When monoclinic Si<sub>5</sub>Sn<sub>7</sub> [C2] is calculated with PBEsol, the volume is 28.0 A^3/atom.
We ran SevenNet-l3i5 (machine-learned potential) on D022 TaNi3 [I4/mmm] and found that its volume is 12.4 A^3/atom. As measured, it has a volume of 12.26 Å³/atom (diffraction).
When cubic H<sub>2</sub>Lu is calculated with PBEsol, the volume is 10.2 A^3/atom. Experiment gives it a volume of 10.62 Å³/atom (diffraction).
When Pd4GeSi [P-6] (-1% biaxial strain in the (0001) plane) is calculated with PET-OMAD-S (machine-learned potential), the volume is 14.3 A^3/atom.
When cubic Hf [Fm-3m] is calculated with PBE, the volume is 22.6 A^3/atom. As measured, Hf (P63/mmc) has a volume of 22.35 Å³/atom (diffraction).
We ran r2SCAN+rVV10 on monoclinic ordered GeSe<sub>0.5</sub>Te<sub>0.5</sub> [P2<sub>1</sub>/m] and found that its volume is 26.1 A^3/atom.
We ran PBEsol on trigonal ordered Al<sub>0.5</sub>In<sub>0.5</sub>P [P3m1] and found that its volume is 21.1 A^3/atom.
When tetragonal B<sub>2</sub>CErNi<sub>2</sub> [I4/mmm] is calculated with MACE-MPA-0 (machine-learned potential), the volume is 10.7 A^3/atom.